r2SCAN+rVV10 run on tantalum niobium selenide (TaNbSe3) (P2_1/m) finished: rigidity modulus = 50 GPa, Young's modulus (Y) = 125 GPa
r²SCAN run on Hf3GaC2 (P63/mmc) finished: transport spin polarization (negative if minority spins dominate) = 0.00 %, minimum plasma frequency over all directions = 1.89 eV, highest Drude plasma frequency along any direction = 4.59 eV, ρλ product = 21.8 10⁻¹⁶ Ω m², ρ0λ along the optimal transport axis = 15.9 10⁻¹⁶ Ω m², ρ0λ along the worst transport axis = 83.4 10⁻¹⁶ Ω m²
r²SCAN run on scandium copper aluminum germanide (Sc3CuAl3Ge2) (P-62m) finished: total magnetic moment per atom = 0.0 Bohr magnetons per atom
r2SCAN, with independent particles run on manganese palladium antimonide (Mn2Pd9Sb) (P4/mmm) finished: film k at 365 nm = 2.83, n_film(365 nm) = 1.94
r²SCAN run on platinum zinc germanide (PtZnGe) (F-43m) finished: rigidity modulus = 15 GPa, Young's modulus (Y) = 44 GPa
r2SCAN+rVV10 run on cesium indium antimonide (Cs3In2Sb2) (Immm) finished: polarization-dependent reflectance difference (633 nm) = 22 points
r2SCAN+DMFT at 600 K with a fixed double counting, paramagnetic, from the conductivity under 0.5 eV run on manganese iron silicide (Mn3Fe2Si3) (P6_3/mcm) finished: DMFT plasma energy from the partial conductivity sum rule with a cutoff of 0.5 eV = 3.45 eV
r²SCAN run on molybdenum iridium boride (Mo2IrB2) (Pnnm) finished: root-mean-square Fermi speed ⟨v_F²⟩^(1/2) = 3.25 10⁵ m/s, plasma frequency ωp along a = 2.80 eV, ωp,b = 4.10 eV, plasma frequency along the c axis = 3.20 eV
r²SCAN run on liebenbergite (Ni2SiO4) finished: volume = 10 A^3/atom [observed: volume = 10.11 Å³/atom (diffraction)]
r²SCAN run on Sc3SnO (P4/mbm), (201) surface finished: surface energy = 1.1 J/m²
r²SCAN run on zirconium germanide (ZrGe) (Pnma) finished: electron–phonon coupling constant times mean square phonon energy (r2SCAN, including any spin–orbit correction) = 61 meV², logarithmic moment ω_log of the Eliashberg spectral function at the r2SCAN level, after any spin-orbit correction = 18.8 meV
r²SCAN run on Fe4Co5 intermetallic (I4/mmm) finished: volume = 11 A^3/atom
r²SCAN run on CuHgInTe3 (Cm) (remark: without scattering by electrons) finished: lattice thermal conductivity along the a axis at 300 K from the Boltzmann transport equation with r2SCAN = 1.63 W/(m·K), phonon thermal conductivity along b at 300 K from r²SCAN Boltzmann transport calculations = 1.94 W/(m·K), r2SCAN BTE lattice thermal conductivity along c at 300 K = 1.59 W/(m·K), direction-averaged phonon thermal conductivity of the isotopically pure crystal at 300 K from the Boltzmann transport equation with r2SCAN = 1.69 W/(m·K), lattice contribution to the thermal conductivity at 300 K, maximized over direction (Boltzmann equation, r2SCAN functional) = 1.94 W/(m·K)
GGA-PBEsol run on fcc Ni finished: largest local moment = 0.67 μB, net magnetization = 0.71 T, absolute spin polarisation at the Fermi level = 80 %, E(lowest non-FM order) − E(FM) = 55 meV per magnetic atom [observed: ordered moment = 0.6 μB (fcc, for Ni, 0 K, neutron diffraction), saturation magnetisation = 0.61 T (fcc, 293 K)]
Boltzmann equation in r2SCAN+U run on calcium vanadium oxide (CaVO2) (R-3m) finished: wave-like tunneling fraction of the lattice thermal conductivity at 300 K from the Boltzmann transport equation with r2SCAN+U = 0.38 %, mean relative phonon linewidth at 300 K (BTE, r2SCAN+U) = 0.69 %
r²SCAN run on iron nickel phosphide (Fe3NiP2) (Pmm2) finished: rigidity modulus = 96 GPa, Young's modulus (Y) = 246 GPa